r2SCAN+rVV10 gives Dy1 Li1 Te2 (No. 166) a formation energy of -1.52 eV per atom.
r2SCAN+rVV10 predicts that Cs2 Hg1 S4 Sn1 (No. 61) has a formation energy of -0.88 eV per atom.
DFT (r2SCAN) predicts that full-Heusler Co2MnSb has a formation energy of -0.17 eV per atom.
DFT (r2SCAN) predicts that Ga2 Ge1 Mg1 P4 (No. 7) has a formation energy of -0.44 eV per atom.
DFT (r2SCAN) predicts that Hf1 N4 Sc1 Zr2 (No. 166) has a formation energy of -2.01 eV per atom.
DFT (r2SCAN) gives Ba4 Cu4 La4 O23 Ti4 (No. 123) a formation energy of -2.89 eV per atom.
In the lab, Ge1 S2 (P21/c) shows a formation enthalpy of -125 kJ/mol (at 298 K, by fluorine bomb calorimetry). r2SCAN+rVV10 gives Ge1 S2 (No. 217) a formation energy of -0.36 eV per atom.
r2SCAN+U predicts that Na2FeAlO4 (Pc) has a formation energy of -2.31 eV per atom.